Computed values

| Formula | Space group | System | experimental value | Theory | Remark | Result |
|---|---|---|---|---|---|---|
| CaF6Th | Fm-3m, cubic | - | - | GGA-PBEsol | without LO-TO splitting | highest zone-center phonon frequency 570 cm⁻¹ |
| Al3AsIn4Sb6 | R3m, rhombohedral | - | - | PET-OMAD-S (machine-learned potential) | - | elastic constant C44 20.35 GPa; Poisson's ratio (Hill average) 0.293; Vickers hardness (empirical estimate) 3.367 GPa; longitudinal speed of sound in a polycrystal 3.864 km/s; transverse speed of sound in a polycrystal 2.089 km/s; elastic Debye temperature 220.4 K |
| MoRh2Cu | I4/mmm | - | - | r²SCAN | without LO-TO splitting | highest zone-center phonon frequency 223 cm⁻¹ |
| InNSc2 | P6_3/mmc, hexagonal | - | - | LDA | doubtful: it includes the strain energy of another functional's geometry | formation energy -1.47 eV per atom |
| TaTiGe2Si2 | C2 | on the lattice of ZrTiGe2Si2 | - | r²SCAN | - | resistivity at 300 K 24.5 μΩ cm |
| AgGaW | P4/nmm, tetragonal | - | - | r²SCAN | - | resistivity from phonons at 300 K (in the basal plane) 27.89 μΩ cm; resistivity from phonons at 300 K (along c) 58.95 μΩ cm; electron-phonon coupling constant λ 0.284; electrons' mean free path at 300 K 9.967 nm |
| AuTa3 | P4/mmm, tetragonal | - | AuTa3 (Pm-3n): volume 17.78 Å³/atom (diffraction) | MS-PBEl | - | volume 17.5 Å³ per atom |
| GaAlIn2SbAs3 | Pmm2 | - | - | r²SCAN | - | volume 27.0 Å³ per atom |
| RuSi2 | I4/mcm, tetragonal | - | RuSi2 (phase not stated): formation enthalpy -16 kcal/mol, or -0.231 eV/atom (298 K) | RPA@PBEsol | doubtful: it includes the strain energy of another functional's geometry | formation energy -0.26 eV per atom |
| Ca3Sn2GeTe6 | P1 | - | - | GGA-PBEsol | - | shear modulus (Hill average) 21.20 GPa; Young's modulus (Hill average) 53.57 GPa; highest zone-centre vibration of the computed cell 180.2 cm⁻¹; energy of mixing from CaGeTe2 and CaSnTe2 in the Pm structure 0.865 meV/atom; Poisson's ratio (Hill average) 0.263; longitudinal speed of sound in a polycrystal 3.494 km/s |
| BaPd2Si | R-3m | - | - | r²SCAN | - | resistivity times mean free path, ρλ (along c) 75.94 10⁻¹⁶ Ω m² |
| AlCu4 | C2/m, monoclinic | - | - | LDA | - | density of states within about 0.2 eV of the Fermi level 0.294 states/eV per atom |
| AlLa3S | Pm-3m, cubic | - | - | r²SCAN | without LO-TO splitting | highest zone-center phonon frequency 360 cm⁻¹ |
| NbIr2 | I4/mmm | - | - | GGA-PBEsol | - | formation energy -0.14 eV per atom |
| NbWMo4 | Cmmm | - | - | GGA-PBEsol | - | density of states within about 0.2 eV of the Fermi level 0.502 states/eV per atom; shear modulus (Hill average) 121.3 GPa; Young's modulus (Hill average) 316.8 GPa; Poisson's ratio (Hill average) 0.306; longitudinal speed of sound in a polycrystal 6.100 km/s; transverse speed of sound in a polycrystal 3.227 km/s |
| AgAu | P4/nmm, tetragonal | - | Au0.5Ag0.5 (alloy, Fm-3m): plasma energy 9.02 eV (film, Drude term of a Drude plus two-critical-point model) | r²SCAN | - | density of states within about 0.2 eV of the Fermi level 0.281 states/eV per atom; mean Fermi velocity 11.88 10⁵ m/s; Drude plasma energy (mean over directions) 8.804 eV; Drude plasma energy (in the basal plane) 9.074 eV; Drude plasma energy (along c) 8.239 eV; resistivity times mean free path, ρλ (mean over directions) 8.908 10⁻¹⁶ Ω m² |